DFT results

cubic MgIr2Si [#225], (1 1 0) surface plane, 8.4 Å thin film / DFT-r2SCAN / DOS near EF (about ±0.2 eV): 0.456 states/eV per atom
MgZnBrCl3, 2D sheet / DFT-PBEsol / alloy formation energy referenced to the corresponding MgZnBr4 and MgZnCl4 sheets: -2.108 meV per atom
rutile-type RuO2, neutral interstitial H atom (H_i), 24-atom simulation cell / DFT-PBE / DOS near EF (about ±0.4 eV): 0.590 states/eV per atom
orthorhombic ZnGeN2 [Pna21] / DFT-PBE / unit cell dimension a: 5.511 Å / b-axis length: 6.496 Å / c-axis length: 5.249 Å / theoretical density: 5.869 g cm⁻³ / average distance from each atom to its closest neighbor: 1.919 Å / smallest interatomic separation: 1.873 Å [measured: a = 5.45 Å (powder, neutron diffraction, on the paper's own axes)]
orthorhombic PdNiGeSi [#31], (1 0 0) surface plane, 5.0 Å thin film / DFT-r2SCAN / DOS near EF (about ±0.2 eV): 0.365 states/eV per atom
monoclinic RuNiGe2 [#4], (0 0 1) surface plane, 14.2 Å thin film / DFT-PBE (remark: doubtful: it includes the strain energy of another functional's geometry) / surface energy σ: 1.82 J/m²
MoSSe, Cl substituting for Se in a sheet, 25% Cl / DFT-r2SCAN / max. atomic spin moment ms: 0.383 Bohr magnetons
trigonal InGaAlN3 [#156], Ge-for-Ga substitution (GeGa) (site 2 of 2), 16.7% Ge-doped / DFT-PBEsol / unit cell dimension a: 3.263 Å / c-axis length: 16.16 Å / mean distance between the dopant and its 4 nearest neighbours: 1.906 Å / change in cell volume per atom: 0.306 %
rhombohedral NbSiC2 [#160] / DFT-PBE / unit cell dimension a: 3.207 Å / c-axis length: 16.71 Å
tetragonal PbSiGe2 [#115] / PET-OMAD-S (machine-learned potential) / highest Γ-point phonon frequency of the simulation cell: 345.4 1/cm / mixing enthalpy with respect to F-43m SiGe and F-43m PbGe: 67.59 meV per atom
trigonal AuGaTe2 [#156] / PET-OMat-S (machine-learned potential) / bulk modulus: 41 GPa
Al4In2Te3Se3, 2D sheet / PET-MAD-S 1.6 (machine-learned potential) / formation energy: -0.60 eV/atom
Ge2SiN4 [I-42d], neutral N vacancy, 28-atom cell / DFT-r2SCAN / net spin magnetic moment per cell: 1 Bohr magnetons / max. atomic spin moment ms: 0.254 Bohr magnetons
Pb2SSe [P3m1], (11-20) surface, 10.4 Å film / TPSS (remark: doubtful: it includes the strain energy of another functional's geometry) / surface energy σ: 0.38 J/m²
monoclinic InGaSTe [#5] / HSE06@PBE / calculated bandgap energy: 1.20 eV
orthorhombic Cs2TeSe2 [#36] / PW91 / CBM effective mass: 0.54 m_0